{"formula": "triclinic YMn₁₁Ge₁₁O₃₃(BO₃)", "sg": "P1", "xc": "HSE06", "remark": "the magnetic order is undecided", "site magnetic moment (max.) [Bohr magnetons]": 4.24, "spontaneous magnetization [T]": 0.08, "energy by which FM order is favored over the best competing order [meV per magnetic atom]": -18.5}
{"formula": "tetragonal Sr₂NiO₄", "sg": "I4/mmm", "xc": "r2SCAN+U", "formation energy from the elements [eV per atom]": -2.17}
{"formula": "monoclinic TlLa₄AlTiTa₄O₂₀", "sg": "P2₁", "xc": "r2SCAN", "atomic volume [Å^3/atom]": 13.2}
{"formula": "ScWB3", "sg": "Cmcm", "case": "(131) surface", "xc": "r2SCAN", "work function φ [eV]": 4.18}
{"formula": "cubic FeCoGaGe", "sg": "F4̄3m", "xc": "r2SCAN", "atomic volume [Å^3/atom]": 11.9}
{"formula": "ScTaO4", "sg": "I41md", "xc": "DD-r2SCANH with spin-orbit coupling", "computed bandgap [eV]": 5.50}
{"formula": "triclinic HgAu₂O(CO₃)", "sg": "P1", "xc": "r2SCAN+rVV10", "bulk modulus K [GPa]": 28}
{"formula": "tetragonal K₃Sr₂Ca₂Bi₃F₂₀", "sg": "I4₁/amd", "xc": "r2SCAN", "formation energy from the elements [eV per atom]": -3.35}
{"formula": "CuAlSeS", "sg": "I212121", "xc": "r2SCAN+rVV10", "bulk modulus K [GPa]": 83}
{"formula": "Y2Pd2O7", "sg": "Fd-3m", "xc": "r2SCAN+rVV10", "atomic volume [Å^3/atom]": 11.8}
{"formula": "tetragonal Sc₂Hf₂N", "sg": "P4/mmm", "xc": "r2SCAN", "formation energy from the elements [eV per atom]": -0.70}
{"formula": "monoclinic W₄O₁₁", "sg": "P2/m", "xc": "r2SCAN", "formation energy from the elements [eV per atom]": -2.27, "measured": "W4O11 (phase not stated): formation enthalpy = -741 kcal/mol (298 K)"}
{"formula": "Bi2VSbO6(SeO4)2", "sg": "P-31c", "xc": "r2SCAN+rVV10", "D_calc [g cm⁻³]": 5.59, "energy relative to the most stable decomposition products [meV/atom]": 89, "energy of cohesion [eV per atom]": 4.20}
{"formula": "orthorhombic NbO₂Br", "sg": "Pnma", "xc": "r2SCAN+rVV10", "G [GPa]": 31, "elastic modulus (E) [GPa]": 76}
{"formula": "monoclinic AgBeAlTe₃", "sg": "Cc", "case": "no spin", "xc": "r2SCAN+rVV10", "formation energy from the elements [eV per atom]": -0.39}
{"formula": "monoclinic ScO₂", "sg": "C2/m", "xc": "HSE06", "computed bandgap [eV]": 5.31}
{"formula": "Zn6Ni23FeO30", "sg": "Cm", "xc": "r2SCAN+U", "bulk modulus K [GPa]": 207}
{"formula": "(0001)-oriented hexagonal BaCu surface", "sg": "P6₃/mmc", "xc": "RPBE", "energy of hydrogen adsorption with the revised Perdew–Burke–Ernzerhof (RPBE) functional [eV]": -0.39, "CO adsorption energy using the revised PBE functional of Hammer, Hansen and Nørskov [eV]": -0.50, "RPBE adsorption energy of H relative to that of CO [eV]": 0.11}
{"formula": "Cs2S3O10", "sg": "P-1", "xc": "r2SCAN+rVV10", "G [GPa]": 6, "elastic modulus (E) [GPa]": 17}
{"formula": "(303̄1)-oriented kagome FeSn surface", "xc": "r2SCAN", "work function φ [eV]": 4.29, "measured": "FeSn (hexagonal kagome (alternating Fe3Sn and Sn2 layers), P6/mmm): work function = 4.1 eV (film, (0001) face, secondary electron cut-off photoemission)"}
{"formula": "tetragonal Ti₁₀ON₁₀", "sg": "P4/mmm", "xc": "r2SCAN", "formation energy from the elements [eV per atom]": -1.93}
{"formula": "monoclinic SbAs₃O₆", "sg": "P2₁", "xc": "r2SCAN+rVV10", "bulk modulus K [GPa]": 23}
{"formula": "Ca2TeS", "sg": "P63/mmc", "xc": "r2SCAN+rVV10", "atomic volume [Å^3/atom]": 27.2}
{"formula": "(105)-oriented tetragonal RaAcS₂ surface", "sg": "I4₁/amd", "xc": "r2SCAN", "work function φ [eV]": 1.73}